Computed values

Formula, Symmetry, System, Method, Result, measured
rutile HfO2, "P42/mnm, no. 136", -, DFT-r2SCAN, atomic volume 12 Å^3/atom, HfO2 (P21/c): volume = 11.53 Å³/atom (diffraction)
Au2Ni2Pd2InGe, "P3m1, no. 156", 2:2 superlattice, DFT-PBEsol, formation energy per atom 0.1 eV atom⁻¹, -